Hf2 N1 Sc1 in P63/mmc by PET-OMat-S (machine-learned potential) => arithmetic mean of the Voigt and Reuss shear moduli 63.20 GPa, Hill-averaged Young's modulus 159.6 GPa, elastic constant C11 222.6 GPa, elastic constant C12 70.78 GPa, elastic constant C13 50.70 GPa, elastic constant C33 218.6 GPa
In2Ga2AlSb5 in C2221, -0.5% biaxial strain in the (001) plane by hybrid DFT (HSE06) => calculated VBM–CBM gap 0.76 eV
Hf1 O8 Ta1 Ti2 in C2/m, on the lattice of HfTaNb2O8 by DFT (r2SCAN) => magnetization M 0.08 μ_B/atom
Ag1 Ru2 Sn4 in R-3m by OFR2 => heat of formation 0.01 eV/atom
C6 Mo1 Ta1 W4 in P3m1 by PET-MAD-S 1.6 (machine-learned potential) => arithmetic mean of the Voigt and Reuss shear moduli 40.54 GPa, Hill-averaged Young's modulus 115.3 GPa, elastic constant C11 290.4 GPa, elastic constant C12 186.2 GPa, elastic constant C13 242.3 GPa, elastic constant C33 401.7 GPa
Mn3FePt4 in P4/mmm by DFT (PBEsol) (remark: not the ground state) => elastic constant C44 112.0 GPa, ν (Hill average) 0.318, longitudinal sound velocity vl (polycrystalline) 4.332 km/s, vt (polycrystal) 2.237 km/s, θD from elastic constants 308.6 K
Au2 Nb1 in P6/mmm by PBEsol+DMFT => largest screened d-shell local moment in the paramagnetic phase 0.058 μ_B, highest instantaneous on-site magnetic moment of the d electrons 1.769 μ_B, quasiparticle mass renormalization 1.112
Mn1 Pb1 Sr1 in P4/nmm, on the lattice of SrMnGe by DFT (PBEsol) => magnetization M 0.86 μ_B/atom
CuAu-type InGaAs2 by DFT (PBEsol) => bulk elastic modulus 61 GPa
Pd2 Pt1 Yb1 in P4/mmm, +1.6% biaxial strain in the (001) plane by LDA+SOC => avg. Fermi velocity vF 0.660 10⁵ m/s, strain energy Es 4.843 meV per atom, mean in-plane stress σ∥ (positive = tensile) 3.053 GPa
MgZn5O6 in C222, +1.6% biaxial strain in the (010) plane, other dimensions held by DFT (PBEsol) => direction-averaged hole mass mh (harmonic mean) 0.567 m_0, strain energy Es 5.043 meV per atom, mean in-plane stress σ∥ (positive = tensile) 4.418 GPa
Co2 Gd3 Zn1 in P4/mmm by DFT (PBEsol) (remark: doubtful; without LO-TO splitting) => highest Γ-point phonon frequency 153 cm^-1
Ni4 Pt3 Sn1 in C2/m by DFT (PBEsol) => heat of formation -0.17 eV/atom
Ge1 N4 O2 Sn1 Ti8 in Imm2, -3.6% biaxial strain in the (001) plane, other dimensions held by DFT (r2SCAN) => N(E) within ~0.4 eV of EF 0.463 states/eV per atom, mean in-plane stress σ∥ (positive = tensile) -20.61 GPa
As1 N2 P1 Sr4 Zn2 in Pm by DFT (r2SCAN) => calculated Eg^dir 1.406 eV
Ga8 P7 Sb1 in I-42m, +0.8% biaxial strain in the (001) plane by DFT (r2SCAN) => effective mass of electrons 0.35 m_0
Cd2 Mg1 Te4 Zn1 in P-42m by PET-MAD-S 1.6 (machine-learned potential) => elastic constant C44 22.35 GPa, ν (Hill average) 0.324, longitudinal sound velocity vl (polycrystalline) 3.432 km/s, vt (polycrystal) 1.752 km/s, θD from elastic constants 182.2 K
Bi1 O7 Y3 in Cmcm by DFT (r2SCAN) => direction-averaged hole mass mh (harmonic mean) 1.522 m_0
Zr8In4Cd3Ga in I4/mmm by vdW-DF3-opt2 => N(E) within ~0.4 eV of EF 0.763 states/eV per atom
Al2 C2 Nb1 Zr3 in P3m1 by DFT (PBEsol) (remark: without LO-TO splitting) => highest Γ-point phonon frequency 601 cm^-1
MnAu3Al in P21/m by DFT (r2SCAN) => calculated VBM–CBM gap 0.00 eV
Ir1 Rh6 Zn1 in P4/mmm by DFT (PBEsol) => bulk elastic modulus 275 GPa
ScSb3Se4Te2 in Cm, -3% uniaxial strain along [010] by HSE06+D3 => calculated Eg^dir 1.194 eV
Ti4Ir2Co in R-3m by DFT (PBEsol) => cell volume per atom 15.4 Å³ per atom
Br2 I1 V1 in Ama2, spins parallel by DFT (LDA) => maximum local spin moment 1.614 μ_B
CuPTe3 in Cmc21 by DFT (LDA) => heat of formation 0.14 eV/atom
Cu4 Ti3 in I4/mmm by DFT (PBEsol) => N(E) within ~0.2 eV of EF 0.551 states/eV per atom, spin polarisation near the Fermi level 3.65 %, maximum local spin moment 0.224 μ_B [experimental value: ordered moment 0.17 μB (single crystal, for Ti, 5 K, single-crystal neutron diffraction)]
Au1 Cu1 Sn1 in I4/mmm by hybrid DFT (HSE06) => calculated VBM–CBM gap 0.00 eV
NbCoNi2Al4 in P4/mmm by PBEsol+DMFT => largest screened d-shell local moment in the paramagnetic phase 0.530 μ_B, highest instantaneous on-site magnetic moment of the d electrons 1.725 μ_B, quasiparticle mass renormalization 1.558
Cd1 Mg1 Se2 in I-42d, on the lattice of MgHgSe2 by hybrid DFT (HSE06) => mean NN distance 2.605 angstrom, average Cd-site bond length (4 nearest neighbors) 2.666 angstrom
Ba3 O4 Sr1 in Amm2 by DFT (r2SCAN) => heat of formation -2.73 eV/atom
Ge2 W1 in I4/mmm by DFT (r2SCAN) => cell volume per atom 15.1 Å³ per atom